First-principles data

Experimentally, Mn3Pt (Pm-3m) has a volume of 14.08 Å³/atom (diffraction). According to MACE-MPA-0 (machine-learned potential), Mn3Pt intermetallic (P4mm) (remark: not the ground state; doubtful) has a cell volume per atom of 13.5 Å³/atom.
At the PET-OMAD-S (machine-learned potential) level, ZrAgGa intermetallic (P-6m2) shows a cell volume per atom of 17.8 Å³/atom.
According to r²SCAN+D3(BJ)-ATM, YScGa2N4 (yttrium scandium gallium nitride) (C2/m) has a cell volume per atom of 11.4 Å³/atom.
At the DFT-LDA level, MoRu intermetallic (Pmma) shows a cell volume per atom of 14.1 Å³/atom.
According to DFT (PBEsol), InGa2Al3Sb6 (indium gallium aluminum antimonide) (P3m1) (biaxially strained by +1% in the (11-20) plane) has a cell volume per atom of 30.2 Å³/atom.
According to vdW-DF, Ag2HfI6 (R-3) has a cell volume per atom of 39.9 Å³/atom.
At the HSE06 hybrid DFT level, TaCo2B2 (tantalum cobalt boride) (I4/mmm) (biaxially strained by -2.25% in the (110) plane) shows a cell volume per atom of 9.1 Å³/atom.
According to r²SCAN+SOC, Ca3Zn3BiAs2H3 (R3) has a cell volume per atom of 18.2 Å³/atom.